Computed values

Measurements on unstrained GaSe (P63/mmc) find a smallest direct gap of 1.97 eV (powder, diffuse reflectance).
Q: What does GLLB-SC give for beta-GaSe (P63/mmc) (+0.75% uniaxial strain along [1-100])?
A: The calculated minimum direct energy gap is 1.700 eV.

Task: estimate the DFT-HSE06 result for Be2STe (I-42d) (+1.2% biaxial strain in the (001) plane).
Answer: calculated minimum direct energy gap 2.864 eV

Task: estimate the DFT-HSE06 result for TiZr2HfO8 (Pm) ((001)-plane biaxial strain: +1%).
Answer: calculated minimum direct energy gap 5.228 eV

Experiment gives BeTe (F-43m) a smallest direct gap of 4.1 eV (298 K).
Task: estimate the r2SCAN+D3(BJ) result for BeTe (P-3m1).
Answer: calculated minimum direct energy gap 3.031 eV

Task: estimate the DFT-HSE06 result for Cd2SiO4 (I-42m).
Answer: calculated minimum direct energy gap 4.063 eV

Task: estimate the DD-PBE0 result for ordered Ga0.25Al0.75P (P3m1) (at the lattice parameters of GaAl3As4).
Answer: calculated minimum direct energy gap 2.179 eV

Task: estimate the PBEsol+D3(BJ) result for AuSrBaAs (F-43m) (at the lattice parameters of BaSrAuSb).
Answer: calculated minimum direct energy gap 0.796 eV

Task: estimate the v2-sregTM result for KGeTaO5 (C2/c).
Answer: calculated minimum direct energy gap 3.649 eV